Computed values

Q: What does r2SCAN+rVV10 give for C6H8N3O5Re (P-1)?
A: The computed smallest valence-to-conduction band gap at the same k-point is 3.536 eV.

Q: What does SCAN+rVV10 give for cubic germanium(II) telluride (Fm-3m, #225) (P = 8 GPa)?
A: The cell volume per atom is 22.9 Å³/atom.
Experiment gives GeTe (Fm-3m) at ambient pressure a volume of 27.16 Å³/atom (diffraction).

Q: What does SOGGA give for Cu2InGaSe4 (I-4)?
A: The formation enthalpy is -0.29 eV per atom.

Q: What does HSE06 give for EuMgAl3 (I-4m2, #119)?
A: The cell volume per atom is 22.9 Å³/atom.

Task: estimate the HSE06+D3 result for ZrS2 (P63mc).
Answer: computed band gap 1.94 eV
Measurements on ZrS2 (P-3m1) find a band gap of 1.68 eV (n-type).

Q: What does r²SCAN give for Pb3GeSn2 (P3m1, #156)?
A: The ρ_calc is 7.109 g/cm3, the nearest-neighbor distance averaged over all atoms is 2.816 Å, the cell parameter a is 4.656 Å, the unit-cell edge length c is 23.19 Å and the average Pb-site bond length (4 nearest neighbors) is 2.901 Å.

Task: estimate the MS1 result for Mo4Ir (I4/m, #87).
Answer: cell volume per atom 15.3 Å³/atom

Q: What does MACE-MPA-0 (machine-learned potential) give for Ag4TeSe5 (I4/m, #87)?
A: The lowest zone-centre optic mode frequency (negative when imaginary) is 49.86 cm^-1.

Q: What does PBEsol give for Li2Ba7Cd2P12O40 (P-1, #2)?
A: The Debye temperature (elastic) is 324.2 K.

Task: estimate the revTPSS result for Cs5AuO2Te (P4/mmm, #123).
Answer: computed band gap 1.43 eV

Q: What does LDA give for MnBeSe2 (P-4m2, #115) (parallel (FM) spin order)?
A: The net magnetic moment μ is 1.25 μB/atom.

Task: estimate the rev-vdW-DF2 result for SnV2S5Te (P3m1, #156) (under biaxial strain of +1% in the (0001) plane).
Answer: net magnetic moment μ 0.13 μB/atom